Calculated properties

Q: What does HSE06 hybrid DFT give for tetragonal PtPd2Al intermetallic in No. 123?
A: The E_f is -0.77 eV per atom.

Q: What does DFT-LDA give for tetragonal Ga2SiSe in No. 122?
A: The E_f is -0.21 eV per atom.

Task: estimate the PET-OMAD-S (machine-learned potential) result for tetragonal Zr3Pt4As4 (zirconium platinum arsenide) in No. 121.
Answer: E_f -0.78 eV per atom

Task: estimate the WC result for tetragonal Cs2MoOF5 in No. 107.
Answer: E_f -2.68 eV per atom

Task: estimate the DFT (PBEsol) result for rhombohedral Y2GeS in No. 166.
Answer: E_f -1.56 eV per atom

Q: What does mBEEF give for orthorhombic Pb2Ge3Si3 in No. 38?
A: The E_f is 0.26 eV per atom.

Q: What does HSE06 hybrid DFT give for tetragonal W2Ir3Zn intermetallic in No. 123 (remark: doubtful: it includes the strain energy of another functional's geometry)?
A: The E_f is -0.35 eV per atom.

Q: What does MACE-MPA-0 (machine-learned potential) give for WMo2Mn in F-43m?
A: The E_f is 0.09 eV per atom.

Task: estimate the DFT (PBEsol) result for monoclinic BeCdZnTe2Se in No. 5.
Answer: E_f -0.42 eV per atom

Q: What does r2SCAN+rVV10 give for trigonal MgZn2F6 (magnesium zinc fluoride) in No. 162?
A: The E_f is -3.01 eV per atom.

Q: What does DFT (PBEsol) give for YAu5 in F-43m?
A: The E_f is -0.46 eV per atom.

Task: estimate the rev-vdW-DF2 result for ZrPt2S2Se4 in C2/m (remark: doubtful: it includes the strain energy of another functional's geometry).
Answer: E_f -0.68 eV per atom

Experiment gives Pt3Mg (Pm-3m) a formation enthalpy of -178 kJ/mol (powder, 298 K, solution calorimetry in tin).
Task: estimate the RPA@r2SCAN result for L12 Pt3Mg.
Answer: E_f -0.60 eV per atom

Q: What does DFT (PBEsol) give for trigonal CsSrTlI6 (cesium strontium thallium iodide) in No. 149?
A: The E_f is -1.19 eV per atom.

Q: What does MACE-MPA-0 (machine-learned potential) give for monoclinic Sr2TiSnO6 (strontium titanium tin oxide) in No. 12?
A: The E_f is -2.84 eV per atom.

Q: What does HSE06 hybrid DFT give for triclinic BeCd2Hg2Te5 (beryllium cadmium mercury telluride) in No. 1?
A: The E_f is -0.44 eV per atom.

Q: What does SCAN give for A15 V3Pt in Pm-3n?
A: The E_f is -0.66 eV per atom.

Q: What does HSE06 hybrid DFT give for tetragonal TaNb3W2Mo2 intermetallic in No. 107?
A: The E_f is -0.11 eV per atom.

Q: What does SCAN give for cubic NbPt2 intermetallic in No. 227?
A: The E_f is -0.50 eV per atom.

Q: What does optPBE-vdW give for monoclinic GeSe2O6 in No. 14?
A: The E_f is -1.15 eV per atom.

Task: estimate the DFT (PBEsol) result for orthorhombic Al2Sn2SeS3 in No. 42.
Answer: E_f -0.70 eV per atom

Q: What does r2SCAN meta-GGA give for SnHg2ZnTe4 in P-4m2?
A: The E_f is -0.19 eV per atom.

Q: What does r2SCAN+rVV10 give for monoclinic Rb6H4IBr in No. 12?
A: The E_f is -0.83 eV per atom.

Task: estimate the HSE06 hybrid DFT result for orthorhombic VMo intermetallic in No. 65 (remark: doubtful: it includes the strain energy of another functional's geometry).
Answer: E_f -0.11 eV per atom